Calculated properties

[MACE-MPA-0 (machine-learned potential)] Ce1 O2 in P4_2/mnm: volume = 16.0 Å³ per atom [experiment: Ce1 O2 (Fm-3m): volume 13.19 Å³/atom (295 K, diffraction)]
[PBE+D3(BJ)] GeSSe in P3m1: shear modulus (Hill average) = 21.13 GPa, Young's modulus (Hill average) = 53.67 GPa, elastic constant C12 = 44.15 GPa, elastic constant C13 = 17.16 GPa, elastic constant C33 = 32.60 GPa, elastic constant C44 = 11.01 GPa
[revPBE] Ca3 Sn2 Y3 in Pmmm, constrained to the Ca3La3Sn2 lattice: density of states within about 0.2 eV of the Fermi level = 1.090 states/eV per atom
[GGA-PBEsol] Ba1 Bi2 Mg2 in P-3m1: volume = 33.3 Å³ per atom [experiment: volume 33.63 Å³/atom (diffraction)]
[PET-MAD-S 1.6 (machine-learned potential)] Ga1 O3 Sc1 in Pnma, -0.75% [001] uniaxial strain: energy relative to the unstrained cell = 0.455 meV/atom, uniaxial stress, positive in tension = -1.890 GPa
[PET-MAD-S 1.6 (machine-learned potential)] Ca1 O6 Sn2 Sr1 in Fm-3m, external pressure of 7.5 GPa: volume = 12.7 Å³ per atom
[GGA-PBE] Cu2NF in P-4m2, -1.5% biaxial strain in the (001) plane: lattice constant a = 2.896 Å, lattice constant c = 5.664 Å, density = 5.595 g/cm³, mean distance to the nearest neighbour = 1.956 Å, shortest distance from N to its first shell of neighbours = 1.880 Å, longest distance from N to its first shell of neighbours = 1.880 Å
[r²SCAN] Cr1 Cu2 O4 in C2/c: density = 5.654 g/cm³, mean distance to the nearest neighbour = 1.920 Å, lattice constant a = 8.111 Å, lattice constant b = 8.680 Å, lattice constant c = 5.733 Å, β of the conventional cell = 135.0 °
[PBE+D3(BJ)] PbGeF8 in C2/m: shear modulus (Hill average) = 27.45 GPa, Young's modulus (Hill average) = 65.05 GPa, Poisson's ratio (Hill average) = 0.185
[GGA-PBEsol] C1 Ge1 Si2 in P-4m2: lattice constant a = 3.424 Å, lattice constant c = 5.121 Å, density = 3.895 g/cm³, mean distance to the nearest neighbour = 2.063 Å, shortest distance from Ge to its first shell of neighbours = 2.325 Å, longest distance from Ge to its first shell of neighbours = 2.325 Å
[GGA-PBE] Al1 In3 N6 Sc2 in Fmmm, 67% unlike-species pairs, Fmmm ordering: volume = 11.8 Å³ per atom
[PET-OMAD-S (machine-learned potential)] Ge1 Si1 in P3m1: volume = 21.2 Å³ per atom
[LDA] orthorhombic Ti3Sn: density of states within about 0.2 eV of the Fermi level = 0.918 states/eV per atom
[MACE-MPA-0 (machine-learned potential)] Ca2 Nb1 O6 Sn1 in I4/m: volume = 13.0 Å³ per atom
[SevenNet-l3i5 (machine-learned potential)] Cd2 Dy4 Li1 Mn1 in R-3m: shear modulus (Hill average) = 11.89 GPa, Young's modulus (Hill average) = 32.83 GPa, elastic constant C11 = 76.61 GPa, elastic constant C12 = 43.85 GPa, elastic constant C13 = 37.46 GPa, elastic constant C33 = 44.69 GPa
[GGA-PBE] Ni, -0.75% [110] uniaxial strain: density of states within about 0.2 eV of the Fermi level = 1.671 states/eV per atom, mean Fermi velocity = 2.870 10⁵ m/s, spin polarisation near the Fermi level = -79.54 %, largest spin moment on one atom = 0.672 μB, energy relative to the unstrained cell = 0.641 meV/atom, uniaxial stress, positive in tension = -2.691 GPa [experiment: unstrained Ni (Fm-3m): ordered moment 0.6 μB (for Ni, reduced to saturation at 0 K)]
[PET-OMAD-S (machine-learned potential)] TaNbSi2 in R-3m (remark: without LO-TO splitting): highest zone-center phonon frequency = 382 cm⁻¹
[GGA-PBEsol] Cr1 Cu1 O1 S1 in Pm: volume = 12.6 Å³ per atom
[GGA-PBE] Mn5 Sn3 in P6_3/mcm: formation energy = 0.21 eV per atom
[GGA-PBEsol] Mo1 N5 W4 in P-6m2, +2% biaxial strain parallel to (0001): volume = 10.3 Å³ per atom
[LDA] Ge1 Mg1 O2 in P4mm: calculated band gap = 1.40 eV
[PW91] cubic SrTiO3 in Pm-3m: shear modulus (Hill average) = 109.6 GPa, Young's modulus (Hill average) = 271.2 GPa, elastic constant C11 = 317.4 GPa, elastic constant C12 = 99.05 GPa, elastic constant C44 = 109.9 GPa [experiment: shear modulus 116.8 GPa, Young's modulus 267 GPa, C11 317.6 GPa (cubic perovskite, single crystal, 295 K), C12 100.64 GPa (cubic, single crystal, 298 K), C44 125 GPa (cubic perovskite, resonant ultrasound spectroscopy)]
[LDA] C4 Si3 Sn1 in P-43m, +1.6% strain along the [111] axis, no transverse cell relaxation: calculated band gap = 1.67 eV
[PET-OMat-S (machine-learned potential)] NaCl in P63/mmc: volume = 28.0 Å³ per atom [experiment: NaCl (Fm-3m): volume 22.43 Å³/atom (298 K, diffraction)]